DFT results

Ru₂Sr₄O₉ (No. 150) was studied in r²SCAN, where its formation enthalpy equals -2.3 eV/atom.
Within r2SCAN+rVV10, RuSbS (No. 61) is found to have a formation enthalpy of -0.5 eV/atom.
Within GGA-PBEsol, PtEr (No. 194) is found to have a formation enthalpy of -1.2 eV/atom. In the lab, PtEr (Pnma) shows a formation enthalpy of -237 kJ/mol (powder, direct synthesis calorimetry).
Within r2SCAN+rVV10, CuCsF₄ (No. 36) is found to have a formation enthalpy of -2.2 eV/atom.